First-principles data

Crystal  Symmetry  Case  observed  Method  Remark  Result
CrO6W  -  atomically thin sheet, keeping the WMoO6 lattice  -  PBEsol  doubtful; without LO-TO splitting  highest zone-center phonon frequency 1065 cm⁻¹
Al2GaSb4Sc  Cm  -  -  r2SCAN  -  theoretical smallest direct gap 1.033 eV
O6Pb2SnZr  P4/mmm  keeping the Pb2TiSnO6 lattice  -  PBE  -  mean distance to the nearest neighbour 2.181 Å; mean distance from the Zr site to its 6 nearest neighbours 2.033 Å
Mg3CdHgSSe4  Pm  +2.4% biaxial strain in the (001) plane  -  HSE06@PBE  -  theoretical smallest direct gap 1.496 eV
ordered Sn0.5Si0.25Ge0.25O2  P1  (010) plane strained biaxially by -0.8%  -  PET-MAD-S 1.6 (machine-learned potential)  -  volume 17.8 Å³ per atom
ordered Zr0.5Ti0.5O2  P21  +3% [010] uniaxial strain  -  PET-OMat-S (machine-learned potential)  -  volume 11.0 Å³ per atom
rutile GeO2  P42/mnm  -  volume = 9.23 Å³/atom (diffraction)  PET-OMat-S+D3(BJ) (machine-learned potential)  -  volume 9.6 Å³ per atom
B2NP  P-6m2  -  -  mBJ  -  theoretical smallest direct gap 0.749 eV
Al5Co2Ru3  P2/m  +0.5% [100] uniaxial strain  -  PW91  -  theoretical band gap 0.00 eV
CoFeNi  Imm2  +3% [010] uniaxial strain  -  MEAM (force field)  -  volume 11.4 Å³ per atom
AgCoGe2La  I-4m2  -  -  PBEsol  -  density of states within about 0.2 eV of the Fermi level 0.742 states/eV per atom; spin polarisation near the Fermi level -46.17 %; largest spin moment on one atom 1.144 μB
zinc germanium dinitride  R-3m  -  -  MACE-MPA-0 (machine-learned potential)  -  lowest optical phonon at the zone centre (negative if imaginary) -94.48 cm⁻¹
cubic BaZrO3  Pm-3m  -2% biaxial strain in the (111) plane  unstrained BaZrO3 (Pm-3m): electronic permittivity = 4  PBE  -  lowest optical phonon at the zone centre (negative if imaginary) 78.44 cm⁻¹; mean electronic relative permittivity 4.874; long-wavelength refractive index (mean over directions) 2.208; birefringence (extraordinary less ordinary index) 0.024
Ta2O5  Cmmm  +4.5% shear strain between [010] and [100]  -  LDA  doubtful  mean electron effective mass 0.48 electron masses
lithium indate  R-3m  -  -  PBE+D3(BJ)  -  lowest optical phonon at the zone centre (negative if imaginary) 131.2 cm⁻¹
ordered W0.5Mo0.5O3  -  atomically thin sheet, uniaxial strain of +2.4% parallel to the shortest primitive vector  -  PW91  doubtful  ionization potential 7.92 eV
ordered Ba0.5Ca0.5GaBi  P2/m  +2.4% [100] uniaxial strain  -  PET-MAD-S 1.6 (machine-learned potential)  -  energy relative to the unstrained cell 2.267 meV/atom; uniaxial stress, positive in tension 0.962 GPa
CsGaOSe  Pmm2  -  -  MACE-MPA-0 (machine-learned potential)  without LO-TO splitting  highest zone-center phonon frequency 384 cm⁻¹
ordered Ge0.1Si0.9  R3m  -2% [1-100] uniaxial strain  -  PBE  -  lattice constant c 47.70 Å; density 2.639 g/cm³; mean distance to the nearest neighbour 2.355 Å; shortest distance from Ge to its first shell of neighbours 2.373 Å; longest distance from Ge to its first shell of neighbours 2.421 Å; mean transverse strain 0.416 %
ordered In0.4Al0.6N  R-3m  keeping the In2Sc3N5 lattice  -  AM05  -  theoretical band gap 0.81 eV
AgAl2Mn  P4/mmm  -  -  MACE-MPA-0 (machine-learned potential)  -  formation energy -0.18 eV per atom
OSe3Zn4  Cm  -  -  MACE-MPA-0 (machine-learned potential)  -  volume 20.3 Å³ per atom
C4Hf3Ta3  P3m1  -  -  MACE-MPA-0 (machine-learned potential)  -  formation energy -0.60 eV per atom
ordered In0.25Al0.75As  P-43m  uniaxial strain ∥ [001]: +2.25%, transverse dimensions constant  -  PBE  -  mean electron effective mass 0.07 electron masses
Al2As3Ga  P3m1  (0001) plane strained biaxially by +0.5%  -  GW (G₀W₀@PBE)  -  theoretical band gap 1.76 eV
Ag2CoSn  Pm  spin-unpolarized  -  LDA  -  density of states within about 0.4 eV of the Fermi level 0.750 states/eV per atom
Al2HfO6Pb  Imm2  (010) plane strained biaxially by -1%  -  PBE  -  longest distance from O to its first shell of neighbours 2.124 Å; strain normal to the (010) plane 1.046 %
Na3As-type K3As  P63/mmc  -  -  PBE+D3  doubtful: the gap is so narrow that the bands may be crossed or inverted  theoretical smallest direct gap 0.160 eV
W2MoSi6  C222  +4.5% uniaxial strain along [100], other dimensions held  -  PBE  -  energy relative to the unstrained cell 31.27 meV/atom; uniaxial stress, positive in tension 15.35 GPa
AlB3N4  P-43m  uniaxial strain ∥ [111]: +4.5%, transverse dimensions constant  -  PBE  -  energy relative to the unstrained cell 26.75 meV/atom; uniaxial stress, positive in tension 25.21 GPa
germanium(II) sulfide  -  atomically thin sheet, uniaxial strain of -1.2% in the sheet plane, transverse to the shortest primitive vector  -  PBEsol  -  ionization potential 4.58 eV
SiO2  P6222  -0.8% biaxial strain in the (10-10) plane  -  Tersoff (force field)  -  energy relative to the unstrained cell 0.864 meV/atom; mean in-plane stress, positive in tension -1.210 GPa